Simulation summary

- monoclinic Bi₃SbTe₆ (Cm), 2D sheet, 1L nanosheet: PBE+D3(BJ) ionization potential (IP) 5.19 eV
- monoclinic HfSn₃O₈ (P2/m): GGA-PBEsol lattice parameter a 4.791 Å, unit-cell parameter b 3.206 Å, cell parameter along the c axis 9.578 Å, density ρ 7.480 g/cm^3, mean NN distance 2.070 Å, conventional unit cell angle β 90.22 deg
- SnO₂, (001)-oriented slab, t ≈ 8 Å, outermost O atoms replaced with Se: GGA-PBE electron affinity χ 5.23 eV
- GeSb2Se4 (R3m): rev-vdW-DF2 (remark: doubtful: the gap is so narrow that the bands may be inverted) electron band mass 0.16 mₑ
- monoclinic CdSbS₂Br (C2/m): r2SCAN meta-GGA lattice parameter a 13.06 Å, unit-cell parameter b 3.941 Å, cell parameter along the c axis 9.824 Å [lab value: a = 12.938 Å (293.15 K, X-ray diffraction, on the paper's own axes)]
- Sb₄S₃SeTe₂, neutral Te-on-Sb antisite defect (Te_Sb) (site 1 of 4) in a sheet, periodic cell with 20 atoms: r²SCAN+D3(BJ) (remark: doubtful) E_vac − E_F 4.47 eV
- CoNiSi₄, (100)-oriented slab, film thickness ~8 Å, {110}-oriented with respect to the parent cubic axes: DFT-LDA electronic DOS in a window of about ±0.2 eV centered on the Fermi energy 0.406 states/eV per atom
- orthorhombic PdSi(010), film 5.2 angstroms in thickness: GGA-PBE surface energy σ 1.24 J/m^2
- In3P2As (P3m1), neutral As vacancy, 24-atom cell: r2SCAN meta-GGA (remark: doubtful: the moment doesn't fit the electron count, so bands are partly filled on this k-mesh) total magnetization of the cell 0.556 μ_B, largest single-site spin moment (m_max) 0.039 μ_B
- pyrite-type OsS₂(001) (Pa3̄), film 8.5 angstroms in thickness: DFT-LDA electron affinity χ 4.69 eV
- monoclinic In₂Ga₄P₃As₃ (Cm): revPBE (remark: doubtful: it includes the strain energy of another functional's geometry) mixing energy relative to In₂PAs and Ga₂PAs in the Cm structure 13.13 meV/atom
- cubic Rb₂TeBr₆ (Fm3̄m): r2SCAN meta-GGA atomic volume 35.6 A^3/atom